PBE+D3(BJ) predicts that Cd2AsBr in No. 160 (keeping the Cd2AsI lattice) (remark: without LO-TO splitting) has a top optical phonon of 202 cm⁻¹.
PBE+D3 gives LiNbO3-type ZnGeO3 in No. 161 (ε_biax = +2% in the (0001) plane) a mean electron mass of 0.17 electron masses.
PBE predicts that BiPt2Y5 in No. 140 has a volume of 26.4 Å³ per atom.
optB88-vdW gives a sheet of Mo2SeTe3 a theoretical band gap of 1.23 eV.
PBE gives SnSi2 in No. 139 a volume of 19.8 Å³ per atom.
PBE gives ZrTiO4 in Pmn21 (remark: doubtful) a hole mass (harmonic mean over directions) of 4.379 m_e.
PBE predicts that TiSiO4 in No. 216 has a Poisson's ratio (Hill average) of 0.393, a longitudinal speed of sound in a polycrystal of 8.867 km/s, a transverse speed of sound in a polycrystal of 3.728 km/s and an elastic Debye temperature of 455.4 K.
LDA predicts that YPtSb in F-43m has an energy of formation of -1.24 eV per atom.
PBE+D3(BJ) gives SnSi5C6 in R3 a theoretical smallest direct gap of 2.840 eV.
PBE predicts that K2TaCl6 in Fm-3m (at 0.5 GPa) has a theoretical band gap of 0.00 eV.
PBE gives N-phase NbNaO3 a volume of 12.3 Å³ per atom. In experiments on NbNaO3 (R3c), the volume is 11.93 Å³/atom (84 K, diffraction).
PET-MAD-S 1.6 (machine-learned potential) predicts that Mg5STe4 in No. 160 has an energy of formation of -1.16 eV per atom.
PBEsol predicts that HfZrO4 in No. 4 (keeping the ZrTiO4 lattice) (remark: doubtful) has a hole mass (harmonic mean over directions) of 1.760 m_e.
PBE gives MgCdTe2 in I-42d (remark: doubtful: it includes the strain energy of another functional's geometry) an energy relative to the R3m structure of 0.33 meV/atom.
PBE predicts that Ir3Nb in No. 221 has a volume of 15.1 Å³ per atom. Experiment gives it a volume of 14.75 Å³/atom (diffraction).
PET-OMat-S (machine-learned potential) gives GaNi2LaSi in No. 107 an elastic constant C44 of 24.35 GPa.
r2SCAN predicts that PbSiCSe in No. 160 (pressurized to 2 GPa) has a mean electron mass of 0.35 electron masses.
rev-vdW-DF2 gives W4Se5Te3 in No. 8 (ε_biax = +2.4% in the (100) plane) a mean electron mass of 0.61 electron masses.
PET-OMat-S (machine-learned potential) predicts that Cd3MgTe4 in No. 8 (ε_biax = +1.2% in the (010) plane) has an energy relative to the unstrained cell of 1.737 meV/atom and a mean in-plane stress, positive in tension of 0.641 GPa.
PBE gives Co5PtFeMn in No. 47 (uniaxial strain ∥ [010]: -2%) a lattice constant a of 3.662 Å, a lattice constant b of 5.023 Å, a lattice constant c of 5.156 Å, a density of 10.52 g/cm³, a mean distance to the nearest neighbour of 2.473 Å and a shortest distance from Pt to its first shell of neighbours of 2.511 Å.
PBEsol gives Cu4Ni in No. 166 ([1-100]–[0001] shear strain: +3.6%) (remark: doubtful) a shear stress of 1.856 GPa.
PBE predicts that NiCoO2 in No. 166 has a lattice constant a of 2.912 Å, a lattice constant c of 15.14 Å, a density of 6.702 g/cm³, a mean distance to the nearest neighbour of 2.095 Å, a shortest distance from Co to its first shell of neighbours of 2.117 Å and a longest distance from Co to its first shell of neighbours of 2.117 Å.
HSEsol predicts that Sr3NBi in No. 221 has a theoretical smallest direct gap of 0.897 eV. In the lab, it shows an optical gap of 0.89 eV (at an unstated temperature, by diffuse reflectance, on a powder).
PBE predicts that wurtzite CdS in No. 186 (ε_biax = -1.6% in the (0001) plane) has a theoretical smallest direct gap of 1.086 eV. In experiments on unstrained CdS (P63mc), the band gap is 2.4 eV (295 K).
WC predicts that rhombohedral BaTiO3 in R3m has a theoretical smallest direct gap of 3.015 eV. As measured, BaTiO3 (tetragonal, P4mm) has a smallest direct gap of 3.13 eV (single crystal, 298 K, from k^2 extrapolation, optical absorption edge).
PBEsol predicts that Al2Sc3N5 in No. 12 has a volume of 10.1 Å³ per atom.
PBEsol gives sillimanite (Al2SiO5) in No. 62 (ε_biax = +3% in the (100) plane) (remark: doubtful) a hole mass (harmonic mean over directions) of 2.362 m_e and an energy relative to the unstrained cell of 16.90 meV/atom.
PET-MAD-S 1.6+D3(BJ) (machine-learned potential) gives ZrSnS2Se2 in P3m1 a volume of 24.3 Å³ per atom.
PBE predicts that PbNa2GeS4 in No. 12 has a lattice constant a of 13.52 Å, a lattice constant b of 3.830 Å, a lattice constant c of 7.070 Å, a density of 4.199 g/cm³, a mean distance to the nearest neighbour of 2.620 Å and a β of the conventional cell of 101.3 °.
PBEsol gives Al6Ti3Hf3C10 in No. 164 a density of states within about 0.4 eV of the Fermi level of 0.119 states/eV per atom.
r2SCAN predicts that W2ZnMgO8 in No. 3 (remark: doubtful: it includes the strain energy of another functional's geometry) has an energy of formation of -2.38 eV per atom.
PBE+D3(BJ) gives ZnCdTe2 in No. 156 a volume of 31.9 Å³ per atom.